Calculated properties

We ran LDA on BaLuTe2Br in P4/mmm and found that its volume is 34 Å³/atom.
We ran PBEsol on La2HfN2S2 in I4/mmm and found that its volume is 18 Å³/atom.
We ran HSE06 on orthorhombic tridymite (SiO2) in C2221 ((010)-plane biaxial strain: +1.6%) and found that its volume is 16 Å³/atom. In the lab, unstrained SiO2 (C2221) shows a volume of 15.08 Å³/atom (diffraction).
We ran PET-OMat-S (machine-learned potential) on Ba2Sc2O5 in Pbam and found that its volume is 16 Å³/atom.
When Fe7Ni in Pmmm is calculated with EAM (force field), the volume is 12 Å³/atom.
When Eu2Re3B6 in C2/c is calculated with PBE+U, the volume is 12 Å³/atom.
When C8H18N2S4 in C2/m is calculated with SevenNet-l3i5+D3(BJ) (machine-learned potential) (remark: doubtful: it relaxed to a cell whose proportions differ from the given one's by over 8%), the volume is 10 Å³/atom.
When Fe7Co5PtNi in P4mm is calculated with PET-OMat-S (machine-learned potential), the volume is 12 Å³/atom.
When SnPt4S3Se7 in P3m1 is calculated with rev-vdW-DF2, the volume is 21 Å³/atom.
When Ba3Sc2HfO9 in P-3m1 ((0001)-plane biaxial strain: -0.5%) is calculated with SevenNet-0 (machine-learned potential), the volume is 15 Å³/atom.
When PbHg6Te7 in R3m is calculated with PET-OMat-S (machine-learned potential), the volume is 39 Å³/atom.
We ran r2SCAN on MgAg2GeTe4 in P1 and found that its volume is 32 Å³/atom.